Experiment gives unstrained Zn2GeO4 (R-3) a band gap of 4.68 eV. We ran HSE06 hybrid DFT on Zn<sub>2</sub>GeO<sub>4</sub> [#74] (in the unit cell of Zn<sub>2</sub>SiO<sub>4</sub>) and found that its theoretical direct gap E<sub>g</sub>,dir is 3.336 eV.
We ran HSE06 hybrid DFT on Pt<sub>2</sub>PdFe [#123] and found that its average volume per atom is 14.6 Å3/atom.
When ordered BaIn<sub>0.5</sub>Ga<sub>1.5</sub> [#8] is calculated with HSE06 hybrid DFT, the theoretical band gap is 0.00 eV.
We ran OFR2 on AuAsS2 [P-1] and found that its directional harmonic mean hole mass ⟨1/m<sub>h</sub>*⟩⁻¹ is 0.454 m_0.
When Nb<sub>3</sub>WSe<sub>4</sub>Te<sub>4</sub> [#156] is calculated with rVV10, the elastic stiffness coefficient c<sub>33</sub> is 52.64 GPa, the elastic stiffness coefficient c<sub>44</sub> is 10.10 GPa and the Hill-averaged Poisson ratio is 0.325.
Experiment gives Ga0.25Al0.75N (alloy, wurtzite, P63mc) a band gap of 5.25 eV (film, 300 K, deep-UV photoluminescence). When ordered Ga<sub>0.25</sub>Al<sub>0.75</sub>N [#8] (-1.5% biaxial strain parallel to (001)) is calculated with LMBJ, the theoretical band gap is 4.84 eV.
Experimentally, unstrained CaZnOS (hexagonal, P63mc) has a band gap of 3.7 eV. When CaZnOS [P63mc] (+0.75% uniaxial strain along [11-20]) is calculated with SCAN0, the theoretical band gap is 5.03 eV.
Measurements on SiC (R3m) at ambient pressure find a volume of 10.34 Å³/atom (diffraction). We ran r2SCAN meta-GGA on SiC [Imm2] (at 15 GPa) and found that its average volume per atom is 10.2 Å3/atom.
In the lab, Co4N (Pm-3m) shows an ordered moment of 1.75 μB (film, for Co, 17 K, polarised neutron reflectivity at 0.5 T). We ran DFT (PBEsol) on γ′-Co<sub>4</sub>N (+0.8% biaxial strain parallel to (001)) and found that its electronic density of states near the Fermi level (within about 0.2 eV) is 1.329 states/eV per atom, its spin polarisation near the Fermi level is -79.40 %, its largest single-site spin moment (m<sub>max</sub>) is 1.932 μB, its E(ε) − E(0) is 1.981 meV atom⁻¹ and its half-trace of the in-plane stress tensor (compression negative) is 3.920 GPa.
When MoV<sub>2</sub>Ti [#216] is calculated with DFT-LDA, the electronic density of states near the Fermi level (within about 0.2 eV) is 1.703 states/eV per atom and the mean carrier speed at the Fermi energy is 3.735 10⁵ m/s.
When Ru2Rh [I4/mmm] is calculated with WC, the average volume per atom is 13.6 Å3/atom.
We ran PET-OMat-S (machine-learned potential) on Ba3FeBi2O9 [P-3m1] and found that its average volume per atom is 15.6 Å3/atom.